DFT results

r2SCAN run on TiAl2 (Cmmm) finished: formation energy per atom = -0.47 eV per atom
HSEsol run on CdAsP (I2_12_12_1) finished: net spin moment = 0.00 μ_B/atom
the relaxation of a second structure type (r2SCAN) run on wurtzite AlN (P63mc) finished: change in DFT band gap on transformation to the rock-salt structure = 0.64 eV, ΔV/V for the transformation to the NaCl-type structure = -20.9 %
r2SCAN run on Ba10Gd4YCu15O35 (Pmmm) finished: shear modulus G = 65 GPa, Young modulus = 166 GPa
r2SCAN run on Fe3Co5 (112) surface (Cmmm) finished: vacuum work function = 4.36 eV
r2SCAN run on KAg9Zn2 (101) surface (I4_1/amd) finished: vacuum work function = 3.49 eV
r2SCAN run on strontium pernitride (SrN2) (I4/mmm), (310) surface finished: vacuum work function = 1.85 eV
r2SCAN run on LiI (Fm-3m) finished: volume = 27.3 Å³/atom; vs lab value: volume = 27.00 Å³/atom (diffraction)
r2SCAN run on LiBaN (101) surface (P4_2/mmc) finished: surface formation energy = 0.57 J/m²
r2SCAN run on orthorhombic perovskite SrNbO3 (100) surface finished: vacuum work function = 2.77 eV
r2SCANh run on AgSbTe (C2/m) finished: theoretical bandgap = 0.00 eV
r2SCAN run on Mn6Si2B (P-62m) finished: formation energy per atom = -0.31 eV per atom
r2SCAN+U run on Zn2Mo3O8 (P6_3mc) finished: volume = 11.0 Å³/atom; vs lab value: volume = 10.94 Å³/atom (diffraction)
r2SCAN+DMFT at 600 K with U = 6.6 eV, J = 1 eV and a fixed double counting run on Fe2Ir3 (I4/mmm), u: 6.6, j: 1.0, double counting: fixed, kelvin: 600 finished: share of the density of states projected onto magnetic ions at the poorer gap edge in dynamical mean-field theory (0 if there is no gap or a wide band sets it) = 0.00 %
r2SCAN run on KBa2Ga2F11 (I4/mmm) finished: theoretical bandgap = 7.27 eV
r2SCAN+U run on CdFe(SO4)2 (C2/m) finished: formation energy per atom = -1.64 eV per atom
r2SCAN run on La4Cu2O (I4/mmm) finished: formation energy per atom = -0.93 eV per atom
r2SCAN run on YVFe11 (103) surface (Imm2) finished: surface formation energy = 2.28 J/m²
HSE06 run on Ba2HfTiO6 (P4mm) finished: theoretical smallest valence-to-conduction band separation at the same k-point = 4.09 eV
r2SCAN run on LiAu2Cd (I-4m2), (110) surface finished: vacuum work function = 3.92 eV
r2SCAN+U run on Fe29InO40 (I-4) finished: formation energy per atom = -1.65 eV per atom
HSE06 run on BaAg2Se2 (P-3m1) finished: theoretical bandgap = 1.61 eV
r2SCAN run on Rb2K5O2Br3 (I4/mmm) finished: shear modulus G = 10 GPa, Young modulus = 25 GPa
r2SCAN+rVV10 run on Y3GeN2 (Cmcm), nonmagnetic calculation finished: formation energy per atom = -1.59 eV per atom